Calculated properties

[DFT (r2SCAN)] orthorhombic MgBeTe2(210) slab (space group Pna21, #33): surface energy = 0.33 J/m^2
[DFT (r2SCAN)] Zr2N2Te (space group P-3m1): Wulff-averaged surface energy = 0.76 J/m^2, percentage of total facet area from the dominant form in the equilibrium morphology = 57 %, ECS flatness = 1.17, elongation of the crystal's equilibrium form = 1, sphericity of the Wulff shape = 0.88, formation energy of a 5 nm nanoparticle = -1.538 eV per atom
[DFT (r2SCAN)] monoclinic W4Ni2Rh3Ir7 (space group Pm, #6): calculated VBM–CBM gap = 0.00 eV
[DFT (r2SCAN)] tetragonal ScCoSi (space group P4/nmm, #129): ΔEf = -0.74 eV per atom
[DFT-PBEsol] VCrP (space group P-62m): magnetization M = 0.00 Bohr magnetons per atom
[DFT (r2SCAN)] hexagonal Sc4InN3 (space group P63/mmc, #194): mass per unit volume = 4.93 g/cc, energy relative to competing phases = -1 meV per atom, cohesive energy = 5.89 eV per atom, Fermi-level density of states = 0.24 per eV per atom
[r²SCAN+rVV10] downeyite (SeO2): mass per unit volume = 4.24 g/cc, energy relative to competing phases = -198 meV per atom, cohesive energy = 3.55 eV per atom; vs lab value: density 4.161 g/cm³ (downeyite, X-ray)
[DFT (r2SCAN)] orthorhombic BeGeAs2 (space group Pca21, #29): mass per unit volume = 4.86 g/cc, energy relative to competing phases = 6 meV per atom, cohesive energy = 3.59 eV per atom
[DFT (r2SCAN)] orthorhombic HfSi2N4 (space group Pnma, #62): mass per unit volume = 7.91 g/cc, cohesive energy = 6.19 eV per atom
[r²SCAN+rVV10] Sc2ZrTe4 (space group Cmmm): Wulff-averaged surface energy = 0.52 J/m^2, percentage of total facet area from the dominant form in the equilibrium morphology = 53 %, ECS flatness = 1.02, elongation of the crystal's equilibrium form = 1.01, sphericity of the Wulff shape = 0.85, formation energy of a 5 nm nanoparticle = -1.155 eV per atom
[DFT (r2SCAN)] rhombohedral KSc2Hf5N8 (space group R-3m, #166): bulk elastic modulus = 195 GPa
[r²SCAN+rVV10] tetragonal CsRbAuTl2In4 (space group I4mm, #107): mass per unit volume = 7.41 g/cc, energy relative to competing phases = 27 meV per atom, cohesive energy = 2.53 eV per atom, Fermi-level density of states = 0.36 per eV per atom
[hybrid DFT (HSE06)] monoclinic LiAg2Mg4In2AlS10 (space group C2, #5): calculated VBM–CBM gap = 2.88 eV
[DFT (r2SCAN)] orthorhombic Ba3ZnO4 (space group Pmc21, #26): bulk elastic modulus = 65 GPa
[hybrid DFT (HSE06)] rhombohedral TlRhGeS4 (space group R-3, #148): calculated minimum direct band gap = 2.02 eV, calculated electronic band gap Eg with SOC included = 1.91 eV
[DFT (r2SCAN)] tetragonal Mn2FePt5(112) slab (space group P4/mmm, #123): surface energy = 1.80 J/m^2
[DFT (r2SCAN)] monoclinic Li8Zr7N12 (space group C2/m, #12): cell volume per atom = 10.8 Å³/atom
[hybrid DFT (HSE06)] Ba3W2O9 (space group R-3c): ΔEf = -2.70 eV per atom
[hybrid DFT (HSE06)] weberite Sr2Sb2O7: calculated minimum direct band gap = 3.67 eV, calculated electronic band gap Eg with SOC included = 3.34 eV; vs lab value: band gap 4.0 eV (weberite)
[hybrid DFT (HSE06)] cubic Bi2O3 (space group Pa-3, #205): ΔEf = -1.09 eV per atom; vs lab value: Bi2O3 (P21/c): formation enthalpy -1.21 eV/atom
[r²SCANh] FeSi-type RuSi: magnetization M = 0.00 Bohr magnetons per atom
[r²SCAN, Reuss's bound at 300 K] rock-salt SrO (space group Fm-3m): BR (300 K, r2SCAN) = 89.0 GPa; vs lab value: bulk modulus 91 GPa (powder, high-pressure X-ray diffraction)
[DFT (r2SCAN)] orthorhombic LaBiAl2O6 (space group Cmc21, #36): electron effective mass for density of states calculations = 0.44 mₑ, valence-band DOS effective mass = 3.00 mₑ, closest approach in energy of the next band to the lowest conduction band in the vicinity of the CBM = 0.30 eV, electron effective mass in the lightest direction = 0.27 mₑ, maximum directional electron effective mass = 0.61 mₑ, CB to CB+1 separation ΔE at the CBM k-point = 0.34 eV
[r²SCAN+rVV10] monoclinic BiMg2O3(OH)3 (space group Cm, #8): shear modulus μ = 37.9 GPa, Young's modulus E = 99.4 GPa
[DFT (r2SCAN)] trigonal Sc2Hf4Ta2C7 (space group P-3m1, #164): ΔEf = -0.93 eV per atom
[RPBE] monoclinic Ta6Ga2Ge9As(001) slab (space group C2, #5): DFT-RPBE adsorption energy Ead of molecularly adsorbed N2 = -0.60 eV
[DFT (r2SCAN)] tetragonal Gd2MoO6 (space group I41/acd, #142): shear modulus μ = 49 GPa, Young's modulus E = 130 GPa
[DFT (r2SCAN)] tetragonal ordered Sr3Ge0.75Si0.25O2(101) slab (space group P42/nmc, #137) (remark: may be polar): surface energy = 0.68 J/m^2
[r²SCAN+rVV10] orthorhombic BaHgSe2(210) slab (space group Pca21, #29): surface energy = 0.53 J/m^2
[r²SCAN+rVV10] tetragonal Tl2Ag2HfTe4 (space group P42/mcm, #132): cell volume per atom = 32.4 Å³/atom
[DFT (r2SCAN)] monoclinic Ti47VGe47B (space group Pm, #6): ΔEf = -0.61 eV per atom
[r²SCAN+U] cubic PbV2O7 (space group Pa-3, #205): calculated VBM–CBM gap = 2.35 eV